With DFT-PBEsol, we obtain for a F_{O} center in α-quartz GeO2 (P3_221, #154) (x_F = 5.56%) a computed widest gap near the Fermi level of 2.886 eV and a computed gap between filled and empty levels of 0.000 eV. Experiment gives undoped GeO2 (hexagonal, quartz type, P3121) a band gap of 6.6 eV.
Calculations on a Pb_{Sb} center in orthorhombic SbSI (Pnma, #62) (1-in-8 replacement) with PBE+D3 yield a computed widest gap near the Fermi level of 1.466 eV and a computed gap between filled and empty levels of 0.000 eV. As measured, undoped SbSI (paraelectric orthorhombic Pnma) has a band gap of 1.89 eV (single crystal, 300 K, optical absorption spectroscopy).
Calculations on a neutral Zn_{Cd} center in trigonal CdZn2Te3 (P3m1, #156) (24-atom simulation cell) with DFT-PBE yield a computed widest gap near the Fermi level of 0.743 eV and a computed gap between filled and empty levels of 0.743 eV.
With r2SCAN+rVV10, we obtain for monoclinic Li4Nb3Mn3Te2O16 (Cm, #8) (remark: not the ground state) a computed widest gap near the Fermi level of 0.910 eV and a computed gap between filled and empty levels of 0.910 eV.
With PBE+D3, we obtain for monoclinic MgZnO2 (Pm, #6) a computed widest gap near the Fermi level of 2.402 eV and a computed gap between filled and empty levels of 2.402 eV. When MgZnO2 (alloy, P63mc) is measured, the band gap is 4.5 eV (film).
Calculations on a neutral Sb_{Fe} center in half-Heusler TaFeSb (24-atom simulation cell) with DFT-r2SCAN yield a computed widest gap near the Fermi level of 0.491 eV and a computed gap between filled and empty levels of 0.000 eV. In experiments on undoped TaFeSb (F-43m), the band gap is 0.53 eV (room-temperature FTIR reflectance).
With DFT-HSE06, we obtain for cubic Na3CaLuSe4 (P-43m, #215) a computed widest gap near the Fermi level of 3.377 eV and a computed gap between filled and empty levels of 3.377 eV.
With rSCAN, we obtain for a neutral Zn_{Cd} center in trigonal Mg4CdZnO6 (P-3m1, #164) (48-atom simulation cell) a computed widest gap near the Fermi level of 3.022 eV and a computed gap between filled and empty levels of 3.022 eV.
With PBE+D3, we obtain for an In_{Zn} center in tetragonal ZnSe (I-4m2, #119) (25% In doping, -1% biaxial strain in the (001) plane) a computed widest gap near the Fermi level of 0.512 eV and a computed gap between filled and empty levels of 0.000 eV. Experiment gives ZnSe (F-43m) a band gap of 2.7 eV (p-type).
With DFT-HSE06, we obtain for zinc blende AlAs a computed widest gap near the Fermi level of 2.491 eV and a computed gap between filled and empty levels of 2.491 eV. As measured, AlAs (F-43m) has a band gap of 2.16 eV.
With HSE06@PBE, we obtain for scheelite-type YAsO4 (I41/a) a computed widest gap near the Fermi level of 6.038 eV and a computed gap between filled and empty levels of 6.038 eV.
With HSE06@PBE, we obtain for F substituting for O (site 5 of 5) in Al2GeSiO7 (Cm) (3.57% F) a computed widest gap near the Fermi level of 2.964 eV, a computed gap between filled and empty levels of 1.413 eV and a net spin moment of the cell of 1 μB.